First-principles data

[r²SCAN+D3(BJ)] Na2CsP (Pmmn): calculated energy gap = 0.74 eV
[WC] Sn2AuCa3 (P4/mmm): calculated energy gap = 0.00 eV
[HSEsol] LiB (P63/mmc) (remark: without LO-TO splitting): highest phonon wavenumber at q = 0 (without LO–TO splitting) = 1414 cm⁻¹
[optPBE-vdW] SnO2 (Pbca), ε_biax = +1.5% in the (001) plane, all other strains zero: energy difference ΔE with respect to the unstrained lattice = 5.063 meV/atom, average in-plane normal stress (+ tensile, − compressive) = 4.365 GPa
[GGA-PBEsol] MoVNb2 (F-43m): bulk modulus K = 208 GPa
[r²SCAN] SnZr6Ag (P-6m2): DOS within ~0.2 eV of EF = 0.982 states/eV per atom
[TASK] CsRb4Cl5 (Immm): effective mass of electrons = 0.47 m_0
[r²SCAN] Zn3MgSe2STe (Pm): D_calc = 4.617 g cm⁻³, mean nearest-neighbour distance = 2.441 Å, a = 7.074 Å, b lattice parameter = 4.085 Å, cell length c = 7.094 Å, angle between the a and c axes of the conventional cell = 109.3 degrees
[r²SCAN] Li6YLuAs4 (C2/m): cell volume per atom = 17.1 Å^3/atom
[BLYP] Hf2NaN3 (P-3m1), (0001) plane strained biaxially by +0.5%: energy difference ΔE with respect to the unstrained lattice = 0.729 meV/atom, average in-plane normal stress (+ tensile, − compressive) = 2.209 GPa
[GGA-PBEsol] Cs2SiH6 (Fm-3m): E_f = -0.26 eV per atom
[r²SCAN] HfZrCrMo3 (R3m): lowest q = 0 optical phonon frequency ν_opt (minus sign if imaginary) = 138.2 cm⁻¹
[HSE] Au4AgCa2Sb3 (P-4m2): calculated energy gap = 0.00 eV
[HSE] HfTl2Cl2Br4 (C2/m): calculated energy gap = 4.23 eV
[r²SCAN] RhAgGeS4 (Imma): D_calc = 5.190 g cm⁻³, mean nearest-neighbour distance = 2.391 Å, a = 7.206 Å, b lattice parameter = 7.272 Å, cell length c = 10.05 Å, ⟨dNN⟩ (Ge site, 6-fold coordination) = 2.434 Å
[GGA-PBEsol] YIn2GaN4 (P-42m), on the lattice of YScIn2N4 (remark: doubtful): static k value = 14.2
[HSE] CuLaO2 (C2/m): cell volume per atom = 18.1 Å^3/atom; vs experimental value: CuLaO2 (R-3m): volume 18.10 Å³/atom (diffraction)
[SOGGA] Cu2Ag3 (C2/m): DOS within ~0.2 eV of EF = 0.283 states/eV per atom
[HSE] Cd3BeSeTe3 (R3m): cell volume per atom = 30.7 Å^3/atom
[optB88-vdW] CdHgVO4 (Cm): max. atomic spin moment ms = 0.963 μB
[PET-OMat-S (machine-learned potential)] Ga3AlPSb3 (Cm), -2% biaxial strain in the (010) plane: lowest q = 0 optical phonon frequency ν_opt (minus sign if imaginary) = 42.38 cm⁻¹
[LDA] GaMg7 (Fm-3m): cell volume per atom = 20.9 Å^3/atom
[LDA] Al3NAs2 (I-4m2), ε_biax = +4.5% in the (001) plane, all other strains zero: calculated energy gap = 0.44 eV
[GGA-PBEsol] VTiTaSi6 (Fmm2): ΘD (elastic) = 600.9 K